Computed values

Q: What does revPBE0 give for RbIrSe2 (R3m) (on the lattice of KIrSe2)?
A: The calculated lowest direct bandgap is 2.872 eV.

Q: What does PBE0+SOC give for CaAg2S2 (P-3m1, trigonal)?
A: The calculated lowest direct bandgap is 2.620 eV.

Task: estimate the HSE06 result for MgV2O6 (C2/m) (at 4 GPa).
Answer: calculated lowest direct bandgap 3.955 eV

Measurements on ZnTe (cubic, F-43m) at ambient pressure find a band gap of 2.2 eV (298 K).
Q: What does PBEsol give for ZnTe (F-43m) (at 6 GPa)?
A: The calculated lowest direct bandgap is 1.711 eV.

Task: estimate the GW (G0W0@r2SCAN) result for HfSSe (P3m1) (-4.5% biaxial strain in the (0001) plane, other dimensions held).
Answer: calculated lowest direct bandgap 2.010 eV

Experimentally, AgSbS2 (miargyrite, monoclinic, Cc) has a band gap of 1.72 eV (powder, diffuse reflectance spectroscopy).
Q: What does r2SCAN+D3(BJ) give for AgSbS2 (Pnma, orthorhombic)?
A: The calculated lowest direct bandgap is 1.582 eV.

Q: What does vdW-DF-cx give for Li2BaO2 (P-3m1)?
A: The calculated lowest direct bandgap is 3.364 eV.

Task: estimate the DD-r2SCANH result for ordered Sc0.5Al0.5N (R-3m, rhombohedral) (at p = 4 GPa).
Answer: calculated lowest direct bandgap 3.935 eV